Task: estimate the HSE06 result for W3Cr2 in #123.
Answer: theoretical band gap E_g 0.00 eV

Q: What does MN12-SX give for Pt5SSe8Te in #156 ((0001) biaxial strain, ε_∥ = +2%, ε_⊥ = 0) (remark: doubtful)?
A: The theoretical band gap E_g is 0.21 eV.

Q: What does HISS give for Ta3VCrN5 in #160?
A: The theoretical band gap E_g is 0.00 eV.

Task: estimate the PBEsol result for CaYCo2Ga in #44.
Answer: theoretical band gap E_g 0.00 eV

Task: estimate the HSE06 result for Pb2MgSe3 in #71.
Answer: theoretical band gap E_g 1.06 eV

Q: What does vdW-DF-cx give for Pt3Si4 in #12?
A: The theoretical band gap E_g is 0.00 eV.

Q: What does MS2 give for Pb2CSn in #40 (+1.5% (001) biaxial strain)?
A: The theoretical band gap E_g is 0.00 eV.

Task: estimate the r2SCANh result for CsInVCl6 in #149 (parallel magnetic moments).
Answer: theoretical band gap E_g 2.14 eV

Q: What does r2SCAN+rVV10 give for NbWSe5 in #11?
A: The theoretical band gap E_g is 0.00 eV.

Task: estimate the LAK result for TiTa2Mo in Fm-3m.
Answer: theoretical band gap E_g 0.00 eV

Task: estimate the TPSS result for hcp Mg in #194.
Answer: theoretical band gap E_g 0.00 eV
When it is measured, the band gap is 0 eV (a metal, no gap).

Task: estimate the r2SCAN result for AgZnBi in C2/m (-1.2% biaxial strain in the (010) plane).
Answer: theoretical band gap E_g 0.00 eV

Task: estimate the SCAN0 result for AlAsO4 in #20 (lattice parameters set to GaAsO4 values).
Answer: theoretical band gap E_g 7.49 eV

Task: estimate the PBEsol+SOC result for Lu2C in P-3m1.
Answer: theoretical band gap E_g 0.00 eV

Q: What does HSE06 give for ullmannite-type IrBiSe (+1.6% axial strain in the [111] direction)?
A: The theoretical band gap E_g is 1.14 eV.

Q: What does GLLB-SC give for InGaAl8As4P6 in Pm (+0.75% biaxial strain in the (001) plane)?
A: The theoretical band gap E_g is 2.52 eV.

Q: What does PBE0 give for PbFCl-type BaFBr?
A: The theoretical band gap E_g is 6.76 eV.
Experiment gives it an optical gap of 7.6 eV (excitation spectrum threshold).

Q: What does HSE06 give for Cs3RhCl6 in #148?
A: The theoretical band gap E_g is 3.68 eV.

Q: What does GW (G0W0 from HSE06) give for PbTi4O9 in C2?
A: The theoretical band gap E_g is 5.16 eV.

Task: estimate the AM05 result for FePtNi in #38.
Answer: theoretical band gap E_g 0.00 eV

Task: estimate the B1WC result for CaSe in P63/mmc.
Answer: theoretical band gap E_g 3.14 eV
In the lab, CaSe (NaCl type, Fm-3m) shows a band gap of 3.85 eV (single crystal, 2 K, indirect, X conduction band to Γ valence band).

Q: What does LDA give for C5H10N2O7P2 in #2?
A: The theoretical band gap E_g is 4.53 eV.

Task: estimate the HSE06 result for La2TaNbO8 in #3 ([100]–[010] shear strain: +1.5%).
Answer: theoretical band gap E_g 5.15 eV

Q: What does optPBE-vdW give for Ga4Al4N5As3 in #156?
A: The theoretical band gap E_g is 0.00 eV.

Q: What does r2SCANh give for Pb4CdS2Se3 in #160?
A: The theoretical band gap E_g is 1.06 eV.

Task: estimate the LDA result for ZnSnSeTe in #156 (lattice parameters set to CdSnSeTe values) (remark: doubtful: the gap is so narrow that the bands may be crossed or inverted).
Answer: theoretical band gap E_g 0.09 eV

Q: What does rev-vdW-DF2 give for CrAu2 in #139?
A: The theoretical band gap E_g is 0.00 eV.

Q: What does HSE06 give for Cu4CdHgCl8 in #38 (lattice parameters set to Cu4CdHgBr8 values)?
A: The theoretical band gap E_g is 1.96 eV.

Q: What does HSE06 give for AgSe in #87?
A: The theoretical band gap E_g is 0.00 eV.

Task: estimate the HISS result for Cd6InSb in #139 (lattice parameters set to Au6InSb values).
Answer: theoretical band gap E_g 0.00 eV

Task: estimate the r2SCAN result for IrPtGe2Si2 in #166 (+1.2% (0001) biaxial strain).
Answer: theoretical band gap E_g 0.00 eV

Q: What does PBE0@PBE give for CsLaSn2O6 in #123 ([001] axis strained by -1.5%, remaining dimensions unchanged)?
A: The theoretical band gap E_g is 3.56 eV.